Computed values

MoI$_{2}$F$_{6}$ (#65) by optB86b-vdW => net magnetic moment 0.00 μB/atom
sodium peroxide (Na$_{2}$O$_{2}$) (#189) by HSE06 (remark: without LO-TO splitting) => highest zone-center phonon frequency 919 cm-1; vs measured: highest zone-centre phonon = 794 cm⁻¹ (powder, Raman)
KCrSnS$_{4}$ (#6) by r2SCAN+rVV10 => holes' distance to the next band at their edge 0.18 eV, electrons' least distance to the next band, among the states near their edge 0.95 eV, holes' least distance to the next band, among the states near their edge 0.06 eV
RbGaO$_{2}$ (#190) by r²SCAN => net magnetic moment 0.00 μB/atom
Tl$_{2}$PdAs$_{2}$Se$_{6}$ (#147) by r2SCAN+rVV10 => lowest optical vibration 33 cm⁻¹, highest vibration at Γ, with the longitudinal shift 273 cm⁻¹
Zn$_{2}$NBr (#122) by r²SCAN => electronic permittivity by r2SCAN 5.08
strontium fluoroberyllate (SrBeF$_{4}$) (#33), temperature: 300 by Boltzmann equation in PET-MAD, on a structure that the potential relaxed and DFT didn't => share of the lattice thermal conductivity that is tunnelling between modes at 300 K by the Boltzmann equation in a learned potential 48 %, share of the heat-carrying phonons' scattering that is by four-phonon collisions at 300 K by the Boltzmann equation in a learned potential 10 %, free path beyond which half of the heat is carried at 300 K by the Boltzmann equation in a learned potential 3.7 nm
Li$_{2}$BaAs$_{2}$ (#139) by r²SCAN => density 4.53 g/cm³, energy above competing phases -29 meV/atom, cohesive energy 3.22 eV/atom